r²SCAN+D4 run on K2Te (Fm-3m, No. 225) finished: calculated Eg = 2.62 eV
optB86b-vdW run on monoclinic MgO4W finished: lattice parameter a = 4.700 angstrom, lattice parameter b = 5.707 angstrom, c-axis length = 4.945 angstrom, unit-cell angle β = 90.52 deg; vs measured: a = 4.686, b = 5.674, c = 4.927 Å (powder XRD, on the paper's own axes)
revPBE run on CsO12Se2Ta3 (P-3m1, No. 164) finished: heat of formation = -2.01 eV/atom
revPBE+D3 run on I5Nb (P-1, No. 2) finished: volume per atom = 36.1 Å³ per atom; vs measured: volume 37.95 Å³/atom (diffraction)
DFT (PBE) run on Cd2SnO4 (Pbam) finished: volume per atom = 13.2 Å³ per atom; vs measured: volume 12.51 Å³/atom (diffraction)
rVV10 run on hexagonal O3Pr2 finished: lattice parameter a = 3.917 angstrom, c-axis length = 6.158 angstrom; vs measured: a = 3.85, c = 6 Å (powder X-ray diffraction)
MS2 run on Tl2TeI6 (P21/c) finished: lattice parameter a = 7.779 angstrom, lattice parameter b = 8.589 angstrom, c-axis length = 13.553 angstrom, unit-cell angle β = 124.36 deg; vs measured: a = 7.765, b = 8.174, c = 13.756 Å (X-ray powder diffraction, on the paper's own axes)
revTPSS run on Na2Ti6O13 (C2/m) finished: lattice parameter a = 15.176 angstrom, lattice parameter b = 3.761 angstrom, c-axis length = 9.196 angstrom, unit-cell angle β = 98.80 deg
LAK run on D022 Al3Ta finished: lattice parameter a = 3.855 angstrom, c-axis length = 8.541 angstrom; vs measured: a = 5.433 Å (D0_22 type, larger face-centred cell)
BEEF-vdW run on spinel Na2O4W finished: heat of formation = -2.23 eV/atom; vs measured: formation enthalpy -1547 kJ/mol, or -2.291 eV/atom
r²SCAN+D4 run on alpha-ClCs (Pm-3m, No. 221) finished: volume per atom = 35.0 Å³ per atom; vs measured: volume 34.84 Å³/atom (diffraction)
DFT (PBE) run on tetragonal C2Sr finished: calculated Eg = 1.70 eV